Computed values

Task: estimate the PBEsol result for orthorhombic GaFe5 (Cmmm, No. 65).
Answer: volume per atom 11.3 A^3/atom

Task: estimate the PBEsol result for tetragonal AgLaN (P4/nmm, No. 129).
Answer: volume per atom 17.9 A^3/atom

Task: estimate the r²SCAN+D3(BJ) result for zinc-blende ZnSe (F-43m) (+3% uniaxial strain along [110]).
Answer: volume per atom 22.4 A^3/atom
When unstrained ZnSe (F-43m) is measured, the volume is 22.55 Å³/atom (diffraction).

Q: What does SevenNet-l3i5 (machine-learned potential) give for monoclinic NaRbI2O6 (Pm, No. 6)?
A: The volume per atom is 19.1 A^3/atom.

Task: estimate the PBEsol result for Ga2AlP2As (Cm).
Answer: volume per atom 21.0 A^3/atom

Task: estimate the r2SCAN result for tetragonal Al2CuAuTe4 (I-42m, No. 121).
Answer: volume per atom 28.7 A^3/atom

Q: What does PBEsol give for orthorhombic NbWTa2C4 (Cmmm, No. 65)?
A: The volume per atom is 10.8 A^3/atom.

Q: What does r²SCAN+rVV10+SOC give for tetragonal Sr4Cl3FAt4 (I-42m, No. 121)?
A: The volume per atom is 31.6 A^3/atom.

Q: What does r²SCAN+SOC give for LaTiN2 (R-3m)?
A: The volume per atom is 13.0 A^3/atom.

Q: What does PET-OMAD-S (machine-learned potential) give for monoclinic ScYNaKTe4 (P2/m, No. 10)?
A: The volume per atom is 31.4 A^3/atom.

Q: What does r²SCAN+rVV10 give for orthorhombic RuNO2F6 (Cmmm, No. 65) (pressurized to 4.5 GPa)?
A: The volume per atom is 11.1 A^3/atom.

Q: What does SevenNet-l3i5 (machine-learned potential) give for tetragonal ZnMg5O6 (P-4m2, No. 115)?
A: The volume per atom is 15.0 A^3/atom.